Calculated properties

According to SG4, AgHfZr [P4/nmm] (keeping the ZrTaAg lattice) has a density of states within about 0.2 eV of the Fermi energy of 1.203 states/eV per atom. At the MVS level, Mn2BaP2 [P-3m1] shows a density of states within about 0.2 eV of the Fermi energy of 0.814 states/eV per atom, a spin polarization ratio near the Fermi energy of -37.66 % and a highest spin moment of any atom of 2.888 μB. As measured, Mn2BaP2 (ThCr2Si2-type tetragonal, I4/mmm) has an ordered moment of 4.2 μB (powder, for Mn, neutron diffraction). At the DFT (PBEsol) level, AlCuRu [P4/nmm] shows a density of states within about 0.2 eV of the Fermi energy of 0.754 states/eV per atom. At the OFR2 level, NiGe [P4/nmm] shows a density of states within about 0.2 eV of the Fermi energy of 0.312 states/eV per atom and an average vF of 5.794 10⁵ m/s. According to LAK, fct PtCo has a density of states within about 0.2 eV of the Fermi energy of 0.789 states/eV per atom, an average vF of 4.461 10⁵ m/s, a spin polarization ratio near the Fermi energy of -65.39 % and a highest spin moment of any atom of 2.288 μB. As measured, it has an ordered moment of 1.7 μB (for Co, on a powder). At the r2SCAN meta-GGA level, LaAg2Si2 [P4/mmm] shows a density of states within about 0.2 eV of the Fermi energy of 0.399 states/eV per atom, a Drude plasma energy ħω_p averaged over directions of 5.455 eV, a bare in-plane plasma frequency ωp,ab of 4.812 eV, an unscreened plasma frequency along c of 6.553 eV, a direction-averaged ρλ of 12.91 10⁻¹⁶ Ω m² and a product of resistivity and electron mean free path in the ab plane of 15.87 10⁻¹⁶ Ω m². According to r²SCAN+SOC, MoHfGe4 [C2/m] (keeping the NbMoGe4 lattice) has a density of states within about 0.2 eV of the Fermi energy of 0.284 states/eV per atom. At the WC level, Ti2RuHfN2 [Pm] shows a density of states within about 0.2 eV of the Fermi energy of 0.533 states/eV per atom. According to DFT (PBEsol), InPt5P [P4/mmm] (keeping the Pt5AlP lattice) has a density of states within about 0.2 eV of the Fermi energy of 0.161 states/eV per atom. At the BEEF-vdW level, Nb2WTiSi4 [Pmm2] shows a density of states within about 0.2 eV of the Fermi energy of 0.514 states/eV per atom. At the DFT (PBEsol) level, ordered Si0.5Ge0.25Sn0.25 [R3m] ((0001) in-plane biaxial strain of +0.8%) shows a density of states within about 0.2 eV of the Fermi energy of 0.071 states/eV per atom, a strain-induced change in total energy of 1.226 meV/atom and a direction-averaged in-plane stress σip (positive for tension) of 1.134 GPa. At the LAK level, Al5Pt4Ni [P4/mmm] shows a density of states within about 0.2 eV of the Fermi energy of 0.343 states/eV per atom. At the optB88-vdW level, Mo2Ti3 [R-3m] ((0001) in-plane biaxial strain of +1%) shows a density of states within about 0.2 eV of the Fermi energy of 1.324 states/eV per atom, a strain-induced change in total energy of 2.556 meV/atom and a direction-averaged in-plane stress σip (positive for tension) of 2.668 GPa. According to HSE06 hybrid DFT, ZrNi4Zn [F-43m] has a density of states within about 0.2 eV of the Fermi energy of 0.444 states/eV per atom. According to HSE06 hybrid DFT, Mn4Fe2GeSi [P-4m2] (at 8 GPa) (remark: doubtful: the run may have ended in a false, metastable or unconverged electronic or spin state) has a density of states within about 0.2 eV of the Fermi energy of 0.399 states/eV per atom, a spin polarization ratio near the Fermi energy of -40.76 % and a highest spin moment of any atom of 4.029 μB. At the optB86b-vdW level, ZrHfS3Te [P3m1] ((0001) in-plane biaxial strain of +0.75%) shows a density of states within about 0.2 eV of the Fermi energy of 0.239 states/eV per atom, a strain-induced change in total energy of 0.842 meV/atom and a direction-averaged in-plane stress σip (positive for tension) of 0.862 GPa. According to DFT (PBEsol), Zn5Cu3 [Cmmm] (keeping the Pt3Zn5 lattice) has a density of states within about 0.2 eV of the Fermi energy of 0.252 states/eV per atom. At the DFT (PBEsol) level, HgRu2V [Fm-3m] (pressurized to 10 GPa) shows a density of states within about 0.2 eV of the Fermi energy of 1.077 states/eV per atom and an average vF of 2.671 10⁵ m/s. According to SG4, PdSrP [I41md] (-1% [100] uniaxial strain) has a density of states within about 0.2 eV of the Fermi energy of 0.420 states/eV per atom, a strain-induced change in total energy of 0.653 meV/atom and a uniaxial normal stress (compression negative) of -0.938 GPa. According to DFT (PBEsol), Pt2TaAl [Pmm2] (keeping the MgTaPt2 lattice) has a density of states within about 0.2 eV of the Fermi energy of 0.479 states/eV per atom, an average vF of 4.432 10⁵ m/s, a Drude plasma energy ħω_p averaged over directions of 4.331 eV and a direction-averaged ρλ of 13.91 10⁻¹⁶ Ω m². According to rVV10, MoPd [Pmma] has a density of states within about 0.2 eV of the Fermi energy of 0.886 states/eV per atom and an average vF of 3.543 10⁵ m/s. According to HISS, SnCu3 [P63/mmc] (remark: doubtful) has a density of states within about 0.2 eV of the Fermi energy of 0.179 states/eV per atom. At the DFT (PBEsol) level, Pb2RuSrO6 [R-3] shows a density of states within about 0.2 eV of the Fermi energy of 0.379 states/eV per atom, a spin polarization ratio near the Fermi energy of 22.67 %, a shear modulus (VRH average) of 33.40 GPa, a Young's modulus (Voigt–Reuss–Hill average) of 89.10 GPa, a C11 of 146.8 GPa and a C12 of 82.74 GPa. At the SCAN level, ReMo2W [P4/mmm] (remark: doubtful) shows a density of states within about 0.2 eV of the Fermi energy of 0.835 states/eV per atom and an average vF of 4.623 10⁵ m/s.